- Hg₃STe₂ (space group I-4m2), (100) surface, 6.7 Å film: LAK ionization energy 5.1 eV
- Rb2OsF2Br4 (space group C2/m), Ta substituting for Os, 1 in 4: PBEsol (remark: doubtful) substitutional energy -5.2 eV
- Mg₄Ru₂AlIn (space group C2/m): TM calculated band gap 0.0 eV
- Ir2PdSi2 (space group P4/mbm), (100) surface, 14.0 Å film: r²SCAN nearest-neighbor distance averaged over all atoms 2.447 Å, height difference between the highest and lowest nuclei in the film 12.49 Å, minimum atomic pair distance r_min 2.390 Å
- CsCuBr3 (space group I4/mmm), (100) surface, 7.3 Å film: PBEsol conduction band minimum below the vacuum level 5.5 eV
- RbIrTe₂ (space group R-3m), ruthenium on the iridium site (RuIr), 1 in 7: SCAN (remark: doubtful: the moment doesn't fit the electron count, so bands are partly filled on this k-mesh) calculated width of the largest electronic gap close to EF 0.803 eV, calculated energy separation between the highest filled and lowest empty states 0.000 eV
- Ge₂Si₁₃As (space group P1), far pair: GFN1-xTB (tight binding) binding energy Eb of the defect pair (negative for attraction) 0.141 eV
- CsRbBr₂F₂ (space group I4mm), (100) surface, 4.2 Å film: r²SCAN conduction band minimum below the vacuum level 2.4 eV
- Ga₂AlB₂As₅ (space group Cm), germanium on the boron site (GeB) (site 1 of 2), 1 in 12: PBEsol (remark: doubtful) substitutional energy 0.0 eV
- MgScPt6 (space group P4/mmm): r²SCAN average volume per atom 15 A^3/atom
- Ti₄InBiN₂ (space group P-6m2), (11-20) surface, 8.0 Å film: N12 workfunction 3.3 eV
- YAuBi₂ (space group P4/mmm): r²SCAN a-axis length 4.911 Å, unit-cell edge length c 4.268 Å
- Ni2Ge (space group P-62m), As substituting for Ge (site 1 of 2), 1 in 9: r2SCAN+rVV10+SOC DOS near EF (about ±0.4 eV) 0.359 states/eV per atom
- Cs₂LiAlH₆ (space group Fm-3m): RPA@r2SCAN (remark: doubtful: it includes the strain energy of another functional's geometry) formation energy from the elements -0.3 eV atom⁻¹
- Hf₂ZrIrN (space group Cmcm), (110) surface, 6.2 Å film: r²SCAN specific surface energy 2.1 J m-2
- PdSnSe₄, neutral tin vacancy (VSn) in a sheet, 36-atom cell: HSEsol calculated width of the largest electronic gap close to EF 0.712 eV, calculated energy separation between the highest filled and lowest empty states 0.712 eV
- Ca₆HfSe₈ (space group Fm-3m): GW (G₀W₀@r2SCAN) calculated band gap 3.5 eV
- Fe₄Co₅Ni₇ (space group P2/m), chromium on the iron site (CrFe) (site 4 of 4), 1 in 8: r²SCAN DOS near EF (about ±0.4 eV) 0.717 states/eV per atom, degree of spin polarisation around EF -44.50 %, largest local magnetic moment (spin contribution) 3.119 μ_B
- La₃Pt₂Si₄ (space group C2/m), neutral lanthanum-on-platinum antisite (LaPt), 27-atom cell, from the pure elements: OFR2 (remark: doubtful: it includes the strain energy of another functional's geometry) formation energy 3.5 eV
- Ta₃W₄Mo₂ (space group P-3m1): r²SCAN a-axis length 4.536 Å, unit-cell edge length c 8.289 Å
- MnHgSe2 (space group R-3m), (11-20) surface, 6.7 Å film: r²SCAN DOS near EF (about ±0.2 eV) 0.252 states/eV per atom, degree of spin polarisation around EF 74.89 %, largest local magnetic moment (spin contribution) 3.702 μ_B
- HfZrTi₂S₈ (space group P-1): HSE06+D3 calculated band gap 1.1 eV
- Cd₇HgSe₈ (space group P3m1), neutral selenium vacancy (VSe) (site 1 of 8), 48-atom cell: r²SCAN mean radial shift ⟨Δr⟩ of the defect's first neighbours (negative if inward) -0.486 Å, greatest distance moved by any host atom 0.832 Å
- Au₂Ag (space group I4/mmm): r²SCAN a-axis length 2.904 Å, unit-cell edge length c 12.40 Å, crystallographic density Dx 15.93 g cm⁻³, nearest-neighbor distance averaged over all atoms 2.904 Å, minimum atomic pair distance r_min 2.904 Å
- Y₆BiSe₅ (space group C2/m), (010) surface, 12.3 Å film: r2SCAN+SOC (remark: doubtful: it includes the strain energy of another functional's geometry) specific surface energy 0.9 J m-2
- Ca4PdAu2Ag (space group R-3m): HSE06 DOS near EF (about ±0.2 eV) 0.533 states/eV per atom
- HfZrVS₆, tantalum on the vanadium site (Ta_V) in a sheet, 1 in 4: HSE06 calculated width of the largest electronic gap close to EF 0.928 eV, calculated energy separation between the highest filled and lowest empty states 0.928 eV, net magnetic moment of the simulation cell (spin only) 4 μ_B, largest local magnetic moment (spin contribution) 1.716 μ_B
- Au₇AgIn₂Sb₂ (space group I4/mmm), phosphorus on the antimony site (PSb), 1 in 4: r²SCAN substitutional energy 0.9 eV
- Pt₃Ag₅ (space group P4/mmm), (110) surface, 5.9 Å film: r²SCAN workfunction 4.8 eV
- SO₃ (space group P2₁/c), bromine on the oxygen site (BrO) (site 1 of 3), 1 in 24: LDA (remark: doubtful: it includes the strain energy of another functional's geometry) substitutional energy 3.0 eV
- monoclinic fergusonite LuNbO₄, lanthanum on the lutetium site (LaLu), 1 in 4: r²SCAN a-axis length 7.142 Å, lattice constant b 10.99 Å, unit-cell edge length c 5.114 Å, average distance from the dopant site to its 8 nearest neighbors 2.454 Å, lattice volume change on a per-atom basis 4.217 %
- cotunnite (PbCl2) (space group Pnma): r²SCAN average volume per atom 27 A^3/atom [expt.: volume = 25.91 Å³/atom (diffraction)]